{"formula": "cuprous oxide", "sg": "C2/m", "lab value": "Cu2O (Pn-3m): shear modulus = 10.3 GPa (single crystal, ultrasonic), Young's modulus = 30.12 GPa", "xc": "r2SCAN+U+rVV10", "shear modulus μ [GPa]": 10.9, "modulus of elasticity [GPa]": 30.9}
{"formula": "Ti6In2Al2N3", "sg": "R-3m", "xc": "r2SCAN", "shear modulus μ [GPa]": 97, "modulus of elasticity [GPa]": 238}
{"formula": "Ni4GeO6", "sg": "Pmma", "xc": "r2SCAN+U", "shear modulus μ [GPa]": 87, "modulus of elasticity [GPa]": 226}
{"formula": "Ba5Bi3O", "sg": "I4/mcm", "xc": "r2SCAN+rVV10", "shear modulus μ [GPa]": 20, "modulus of elasticity [GPa]": 49}